Li2PbTiO4 (I-4m2), pressurized to 6 GPa; LDA+U; calculated electronic band gap 0.41 eV
YAlO3 (yttrium orthoaluminate) (Imma); PBEsol; compression modulus 200 GPa; vs experiment: YAlO3 (Pnma): bulk modulus = 192 GPa
Fe3Pd5 (Pmm2); EAM (force field); minimum optical phonon frequency ω_min at the Γ point (imaginary modes negative) 82.31 cm⁻¹
WSSe (P-3m1), +3% (0001) biaxial strain; LDA (VWN); calculated lowest direct bandgap 1.349 eV; vs experiment: WSSe (alloy, P63/mmc): optical gap = 1.77 eV (1 layer, micro-photoluminescence peak)
MoP (P63/mmc), +3% biaxial strain in the (10-10) plane; LDA; average DOS within approximately ±0.2 eV of the Fermi level 0.452 states/eV per atom
antifluorite Li2Te (Fm-3m); PET-OMat-S+D3(BJ) (machine-learned potential) (remark: without LO-TO splitting); highest-frequency Γ mode without LO–TO splitting 321 cm⁻¹
Hf2SSe2Te (Cm); r2SCAN+rVV10 (remark: doubtful: it includes the strain energy of another functional's geometry); ΔHf -1.47 eV per atom
Ti4Pd7Ge6 (Im-3m); PET-OMat-S (machine-learned potential); longitudinal sound speed in the polycrystalline material 4.779 km/s; polycrystalline shear wave velocity 2.154 km/s; elastic-constant Debye temperature TD 287.1 K
Y3Sc2AlN6 (P2/m); r2SCAN; CBM effective mass 0.28 m0
ZrVTi2Ge2Si6 (C2); r2SCAN; ΔHf -0.43 eV per atom
Sb2STe2 (R3m); PBEsol+D3(BJ) (remark: doubtful: the gap is so narrow that the bands may be inverted); mh* (harmonic average over directions) 0.097 m0
zincblende cadmium sulfide; LDA+SOC; calculated lowest direct bandgap 0.844 eV; vs experiment: band gap = 2.4 eV (sphalerite)
FePt (iron platinum) (Pm-3m); PBEsol (remark: not the ground state); ΔHf -0.01 eV per atom; vs experiment: FePt (P4/mmm): formation enthalpy = -45.9 kJ/mol (give or take 0.02)
Ta3Mo5 (Pmmm), -1.5% (010) biaxial strain; EAM (force field); E_strain 9.404 meV per atom; mean in-plane stress σ∥ (positive = tensile) -6.314 GPa
MoWN2 (P-3m1), -1.2% uniaxial strain parallel to [0001]; PBE; unit-cell edge length a 2.869 angstrom; lattice parameter c 5.677 angstrom; density ρ 12.63 g/cm3; average nearest-neighbor distance 2.178 angstrom; shortest bond length from W to its first coordination sphere 2.176 angstrom; longest W bond length in the first coordination shell 2.176 angstrom
HfZrNb2O8 (P-4m2); PBE; volume per atom 11.1 Å3/atom
MoSnO4 (Pmn21); rSCAN; calculated electronic band gap 0.00 eV
AlAg (C2/m), +1% biaxial strain in the (100) plane, other dimensions held; PBE+D4; calculated electronic band gap 0.00 eV
RuIrO4 (P21/c); vdW-DF; average DOS within approximately ±0.4 eV of the Fermi level 0.580 states/eV per atom
HgMnTe2 (Cm); PBE; magnetization M 0.00 μB per atom
alpha-germanium telluride; LDA; compression modulus 45 GPa; vs experiment: bulk modulus = 38.7 GPa (rhombohedral, ceramic, 300 K, derived from ultrasonic sound velocities)
TeSO6 (R-3), at 1.5 GPa; PBEsol; unit-cell edge length a 4.634 angstrom; lattice parameter c 12.24 angstrom; density ρ 5.596 g/cm3; average nearest-neighbor distance 1.700 angstrom; shortest bond length from S to its first coordination sphere 1.663 angstrom; longest S bond length in the first coordination shell 1.663 angstrom
Pt4V2Nb2O13 (Imm2); PBE+U; magnetization M 0.04 μB per atom
La2ScTiO6 (Pm); PBEsol; largest atomic spin magnetic moment 0.455 Bohr magnetons